Calculated properties

At the DFT (LDA) level, Li2TaNbO6 (R3) (+1.6% biaxial strain in the (0001) plane) (remark: doubtful) shows a hole mass (harmonic mean over directions) of 2.622 m_e.
At the DFT-PBE level, Ti2MoN3 (P-3m1, No. 164) (P = 20 GPa) shows a volume of 9.2 Å³ per atom.
According to AM05, Ag2SnBr4Cl2 (I4/mmm, No. 139) (remark: without LO-TO splitting) has a highest zone-center phonon frequency of 323 cm⁻¹.
At the PET-OMat-S (machine-learned potential) level, Ga2NCl (Pmn21, No. 31) (remark: doubtful: it includes the strain energy of another functional's geometry) shows a formation energy of -0.41 eV per atom.
According to DFT-PBE, Ba2HfZrO6 (P4/mmm, No. 123) has a volume of 15.1 Å³ per atom.
According to DFT-r2SCAN, Ba2Sb2O5 (P21/c, No. 14) (under biaxial strain of -1% in the (001) plane) has a lattice constant a of 7.138 Å, a lattice constant b of 7.500 Å, a lattice constant c of 5.962 Å, a density of 6.258 g/cm³, a mean distance to the nearest neighbour of 2.116 Å and a shortest distance from Sb to its first shell of neighbours of 1.949 Å.
According to DFT-r2SCAN, cubic PbZrO3 has a formation energy of -2.71 eV per atom.
At the DFT-PBE level, MgCa2Zn2O5 (R3m) shows a density of 3.607 g/cm³, a mean distance to the nearest neighbour of 2.040 Å, a lattice constant a of 3.439 Å, a lattice constant c of 42.49 Å and a mean distance from the Ca site to its 4 nearest neighbours of 2.204 Å.
According to PET-OMat-S (machine-learned potential), Hg2ZnS2Se (P3m1, No. 156) (remark: without LO-TO splitting) has a highest zone-center phonon frequency of 271 cm⁻¹.
At the DFT-r2SCAN level, Ta2Nb3N5 (P-6m2) shows a volume of 10.8 Å³ per atom.
At the HSE06@PBE level, InAlS3 (P63/mmc) (+1% uniaxial strain along [11-20]) shows a calculated band gap of 2.14 eV.
According to DFT-PBEsol, FePdCo2 (P4/mmm) has a calculated band gap of 0.00 eV.
According to GLLB-SC, Ba2ZrTiO6 (P4/mmm) has a mean electron effective mass of 0.83 electron masses.
At the DFT (LDA) level, MgCu6O7 (C2/m, No. 12) shows a density of states within about 0.4 eV of the Fermi level of 0.663 states/eV per atom and a largest spin moment on one atom of 0.000 μB.
According to HSE06@PBE, GeSiO4 (C2, No. 5) has a calculated band gap of 6.19 eV.
In experiments on Al2O3 (R-3c), the volume is 8.50 Å³/atom (diffraction). At the rigid-ion Morse (force field) level, Al2O3 (R-3, No. 148) shows a volume of 8.6 Å³ per atom.
At the DFT-PBE level, MgCdGe2O4 (Pm, No. 6) shows a volume of 14.8 Å³ per atom.
At the MACE-MPA-0 (machine-learned potential) level, LiAsO3 (R-3c, No. 167) shows a shear modulus (Hill average) of 15.91 GPa, a Young's modulus (Hill average) of 40.95 GPa, an elastic constant C11 of 91.21 GPa, an elastic constant C12 of 45.86 GPa, an elastic constant C13 of 3.79 GPa and an elastic constant C33 of 41.13 GPa.
According to PBE0, Cs2PbSnBr6 (P4/mmm, No. 123) (+2.4% uniaxial strain parallel to [100]) has a calculated band gap of 2.43 eV.
At the DFT-PBE level, wurtzite AlP (P63mc, No. 186) shows a mean electron effective mass of 0.33 electron masses.
According to PBE+D3(BJ), O1-NiO2 (P-3m1) (+1% biaxial strain in the (0001) plane) has an energy relative to the unstrained cell of 2.238 meV/atom and a mean in-plane stress, positive in tension of 3.736 GPa.
At the PET-OMAD-S (machine-learned potential) level, WO3 (P4/nmm) shows a shear modulus (Hill average) of 94.78 GPa, a Young's modulus (Hill average) of 240.5 GPa, an energy relative to the P6/mmm structure of -20.18 meV/atom, a Poisson's ratio (Hill average) of 0.269, a longitudinal speed of sound in a polycrystal of 6.579 km/s and a transverse speed of sound in a polycrystal of 3.701 km/s.
According to DFT-PBE, Ti2NbTa2C5 (C2/m, No. 12) ((100) plane strained biaxially by +2.25%, remaining dimensions unchanged) has a density of states within about 0.2 eV of the Fermi level of 0.349 states/eV per atom, an energy relative to the unstrained cell of 21.87 meV/atom and a mean in-plane stress, positive in tension of 14.30 GPa.
At the DFT-PBE level, a 2D sheet of SnGeS2TeSe (uniaxial ΔL/L0 = +2% along the in-plane direction orthogonal to a shortest lattice vector) (remark: doubtful) shows a density of states within about 0.2 eV of the Fermi level of 0.249 states/eV per atom.
At the DFT-PBE level, NbZr2Mo3N6 (P3m1, No. 156) shows a volume of 11.0 Å³ per atom.
At the DFT-HSE06 level, CdCrO2 (P21/m, No. 11) shows a largest spin moment on one atom of 3.495 μB.
According to vdW-DF2, Re2S3Se (Pm) has a formation energy of -0.45 eV per atom.
At the rev-vdW-DF2 level, Pb2BiTaO6 (Pmm2, No. 25) (P = 3 GPa) shows a volume of 16.1 Å³ per atom.
According to SCAN, TaMoS2Se2 (P3m1, No. 156) (remark: doubtful: it includes the strain energy of another functional's geometry) has a formation energy of -0.88 eV per atom.
At the vdW-DF level, CdHgBr4 (P-4m2, No. 115) (remark: without LO-TO splitting) shows a highest zone-center phonon frequency of 183 cm⁻¹.
According to DFT-PBE, fcc Ti has a density of states within about 0.4 eV of the Fermi level of 1.708 states/eV per atom and a highest zone-centre vibration of the computed cell of 218.9 cm⁻¹.
At the DFT (LDA) level, Ge2C3 (R-3m, No. 166) shows a density of states within about 0.2 eV of the Fermi level of 0.159 states/eV per atom.